DFT results

In experiments on GaPO4 (P3121), the band gap is 7.1 eV.
Task: estimate the DFT (PBE) result for GaPO4 in Pc, No. 7.
Answer: theoretical direct band gap 4.68 eV

As measured, FeF2 (P42/mnm) has an ordered moment of 4 μB (for Fe, 23 K). As measured, FeF2 (amorphous) has a saturation moment per atom of 1.3 μB (film, approximate; saturated at high field, below 21 K, magnetization).
Q: What does DFT (PBE) give for FeF2 (iron fluoride) in P31m, No. 157?
A: The largest atomic magnetic moment is 3.40 Bohr magnetons, the saturation magnetization is 0.00 T and the E(lowest non-FM order) − E(FM) is -9.9 meV per magnetic atom.

Task: estimate the PBE against the same mixture result for Be4ReN5 (beryllium rhenium nitride) in Cc, No. 9 (compare: mixture).
Answer: ΔE_PBE vs. competing-phase mixture 75 meV atom⁻¹

As measured, Fe(CN)2 (amorphous) has a density of 1.601 g/cm³ (298 K).
Task: estimate the r2SCAN meta-GGA result for Fe(CN)2 in P-31m.
Answer: ρ_calc 2.80 g/cm³, decomposition energy (negative if stable) 282 meV atom⁻¹ and E_coh per atom 5.67 eV/atom

Task: estimate the r2SCAN meta-GGA result for LaNbReO6 (lanthanum niobium rhenium oxide) in C2/m, No. 12.
Answer: ρ_calc 6.97 g/cm³, decomposition energy (negative if stable) 86 meV atom⁻¹ and E_coh per atom 6.63 eV/atom

Q: What does r2SCAN+U give for CoFeO4H2 in Pm, No. 6?
A: The ρ_calc is 4.88 g/cm³ and the decomposition energy (negative if stable) is 37 meV atom⁻¹.

Task: estimate the r2SCAN meta-GGA result for ThScAl intermetallic in I4/mmm, No. 139.
Answer: formation enthalpy -0.2 eV/atom

Task: estimate the r2SCAN meta-GGA result for CaAlSn in P63/mmc.
Answer: total magnetic moment per atom 0.0 μB per atom